rigid-ion Morse (force field) run on hexagonal GeO2 (remark: without LO-TO splitting) finished: ω_max(Γ) = 1041 1/cm [observed: highest zone-centre phonon = 960 cm⁻¹ (Raman)]
PBEsol run on In3GaN4 (P-43m), +0.75% biaxial strain in the (001) plane finished: ρ = 6.752 g/cm3, mean NN distance = 2.045 Å, distance from nitrogen to the closest atom in its first coordination shell = 1.978 Å, maximum distance from N to its first-shell neighbors = 2.158 Å, perpendicular strain ε⊥ along the (001) normal = -0.992 %
PBEsol run on talmessite (MgCa2H4As2O10) finished: E_f = -1.95 eV per atom
PBE run on HgZnTe2 (P63mc) finished: E_f = -0.31 eV per atom
SCAN run on FeCl3 (Pm-3m) finished: largest local magnetic moment (spin contribution) = 3.800 μ_B [observed: FeCl3 (R-3): ordered moment = 4.3 μB (for Fe, 4.2 K, neutron diffraction)]
PET-OMat-S (machine-learned potential) run on HgAs2O6 (P-31m), +1.5% biaxial strain in the (0001) plane (remark: without LO-TO splitting) finished: ω_max(Γ) = 680 1/cm
PBE run on CuPtNb2 (P4/mmm) finished: softest optical mode frequency at q = 0 (negative if unstable) = 100.4 1/cm
CHGNet 0.3.0 (machine-learned potential) run on cubic NbSrO3 finished: Voigt–Reuss–Hill shear modulus = 54.17 GPa, E_Hill = 146.1 GPa, single-crystal elastic constant C11 = 281.8 GPa, single-crystal elastic constant C12 = 100.4 GPa, single-crystal elastic constant C44 = 37.85 GPa, Poisson's ratio from the Hill-averaged bulk and shear moduli = 0.349
PBEsol run on ordered In0.5Al0.5S0.75Se0.25 (Pm), under biaxial strain of -0.75% in the (010) plane finished: cell parameter a = 4.504 Å, cell length b = 3.811 Å, lattice parameter c = 10.21 Å, ρ = 4.346 g/cm3, mean NN distance = 2.431 Å, distance from selenium to the closest atom in its first coordination shell = 2.621 Å
r²SCAN run on Ga2NCl (Pmn21) finished: calculated electronic band gap = 2.12 eV
LDA run on VMoS2Se2 (P-6m2), at 1.5 GPa finished: density of states within about 0.2 eV of the Fermi energy = 0.537 states/eV per atom, largest local magnetic moment (spin contribution) = 0.000 μ_B, DOS spin polarization near EF = -5.88 %
PBE+D3(BJ) run on GaB5N3Sb3 (C2) finished: E_f = 0.20 eV per atom
EAM (force field) run on CoAg2Cu (P2/m), +0.8% biaxial strain in the (010) plane finished: energy difference ΔE with respect to the unstrained lattice = 1.239 meV per atom, mean in-plane normal stress in the tension-positive convention = 1.698 GPa
PET-OMAD-S (machine-learned potential) run on ordered Hg0.25Zn0.75Ba0.5Ca0.5O2 (P4/mmm), uniaxial [100] strain of +0.8% finished: V/N = 15.1 Å³/atom
PBE run on LaMnSbO (P4/nmm) (remark: not the ground state) finished: density of states within about 0.2 eV of the Fermi energy = 0.640 states/eV per atom, DOS spin polarization near EF = -9.23 %, largest local magnetic moment (spin contribution) = 3.440 μ_B [observed: ordered moment = 3.45 μB (for Mn, 1.5 K, neutron powder diffraction)]
PBEsol+D3(BJ) run on ZnSiS3 (Cc), uniaxial [001] strain of -1.5% finished: calculated min. direct gap = 2.402 eV
PBEsol run on SnS2, sheet, -1.6% uniaxial strain along a shortest lattice vector finished: calculated electronic band gap = 1.42 eV
LDA run on TiO2 (P6222) finished: softest optical mode frequency at q = 0 (negative if unstable) = -30.68 1/cm
LDA run on half-Heusler NiTiSi, under biaxial strain of -3.6% in the (110) plane finished: energy difference ΔE with respect to the unstrained lattice = 46.69 meV per atom, mean in-plane normal stress in the tension-positive convention = -15.54 GPa
GFN1-xTB (tight binding) run on GaB3N3P (Pmm2) finished: electron effective mass m* = 0.73 m_0
PBEsol run on Mn3ZnO7 (R-3), (0001) in-plane biaxial strain of +2%, no out-of-plane cell relaxation finished: largest local magnetic moment (spin contribution) = 2.458 μ_B, energy difference ΔE with respect to the unstrained lattice = 9.490 meV per atom, mean in-plane normal stress in the tension-positive convention = 7.454 GPa
PBEsol run on ordered CsTlBr0.5Cl2.5 (I4mm) finished: softest optical mode frequency at q = 0 (negative if unstable) = -29.15 1/cm
PBEsol run on Al2GaSc3N6 (Cm), [100], [001] shear strain component = +1.12% finished: electron effective mass m* = 1.05 m_0
rev-vdW-DF2 run on Sc2Ge2Te5 (P-3m1), +2.4% uniaxial strain along [11-20], other dimensions held finished: energy difference ΔE with respect to the unstrained lattice = 3.661 meV per atom, σ (uniaxial, tension positive) = 1.730 GPa
LDA run on In2CuNi (P2/m) finished: density of states within about 0.4 eV of the Fermi energy = 0.348 states/eV per atom
PBE run on ordered In0.2Ga0.8As (R3m), uniaxial [1-100] strain of +0.8% finished: V/N = 25.0 Å³/atom
PBEsol run on ordered Ge0.75Sn0.25 (P-3m1), under biaxial strain of -0.8% in the (0001) plane finished: softest optical mode frequency at q = 0 (negative if unstable) = 36.12 1/cm
PET-OMAD-S (machine-learned potential) run on CdSiN2 (R3m) finished: softest optical mode frequency at q = 0 (negative if unstable) = 115.7 1/cm
LDA run on ordered In0.8Ga0.2P (Cm), under biaxial strain of +1.5% in the (010) plane finished: electron effective mass m* = 0.05 m_0
PBEsol run on GeSSe, two-dimensional (2D) nanosheet, biaxial in-plane strain ε = +1% finished: mean NN distance = 2.474 Å, vertical distance between the top and bottom atoms = 2.878 Å, distance from germanium to the closest atom in its first coordination shell = 2.446 Å, maximum distance from Ge to its first-shell neighbors = 2.530 Å
SevenNet-0 (machine-learned potential) run on Sn8CuAu (C222), uniaxial [010] strain of +1.6% finished: V/N = 25.6 Å³/atom
HSE06 run on Zr2BaPbO6 (P4/mmm) finished: calculated min. direct gap = 4.822 eV